Compound & Space group & Theory & Result & expt. \\
\hline
Rb2EuC2O6 & R-3m & r2SCAN & atomic volume 15.8 Å3/atom & - \\
Fe3Mn & Pm-3n & r2SCAN & occupation n_3d per Mn atom 5.7; occupied Mn 3d band center relative to the Fermi level -3.37 eV; occupation n_3d per Fe atom 6.7; occupied Fe 3d band center relative to the Fermi level -2.94 eV & - \\
GaIr5Fe4 & P4/mmm & r2SCAN & ρλ product along the least favorable axis 158 ×10⁻¹⁶ Ω m² & - \\
IrMnGe & P-62m & r2SCAN & occupation n_4p per Ge atom 3.0; occupied Ge 4p band center relative to the Fermi level -4.75 eV & - \\
KAgN2O6 & P21/c & r2SCAN & atomic volume 13.7 Å3/atom & volume 14.08 Å³/atom (diffraction) \\
C12H16K2MgN12O16 & C2/m & r2SCAN+rVV10 & occupation n_2p per N atom 4.0; N 2p-band center vs. VBM (occupied states) -4.84 eV; occupation n_1s per H atom 0.4; H 1s-band center vs. VBM (occupied states) -7.10 eV & - \\
Ga3Pt12W & P4/mmm & r2SCAN & magnetic moment 0.01 μB per atom & - \\
AuPd5P2 & Immm & r2SCAN & occupation n_4d per Pd atom 9.1; occupied Pd 4d band center relative to the Fermi level -3.49 eV; occupation n_5d per Au atom 9.8; occupied Au 5d band center relative to the Fermi level -3.84 eV; occupation n_3p per P atom 3.4; occupied P 3p band center relative to the Fermi level -5.35 eV & - \\